{"compound": "tetragonal MoO2", "system": "ε_[110] = -1%, uniaxial", "method": "PBE", "lattice constant a [Å]": 4.643, "lattice constant c [Å]": 3.210, "density [g/cm³]": 6.141, "mean distance to the nearest neighbour [Å]": 2.005, "shortest distance from Mo to its first shell of neighbours [Å]": 1.996, "longest distance from Mo to its first shell of neighbours [Å]": 2.056, "measured": "unstrained MoO2 (P42/mnm): a = 4.847, c = 2.814 Å (diffraction); unstrained MoO2 (tugarinovite, P21/c): density = 6.46 g/cm³"}
{"compound": "Ba2FeNbO6", "space_group": "Amm2", "system": "under biaxial strain of -0.8% in the (001) plane", "method": "PBE", "lattice constant a [Å]": 8.354, "lattice constant b [Å]": 5.660, "lattice constant c [Å]": 5.726, "density [g/cm³]": 6.370, "mean distance to the nearest neighbour [Å]": 2.152, "shortest distance from Nb to its first shell of neighbours [Å]": 1.969}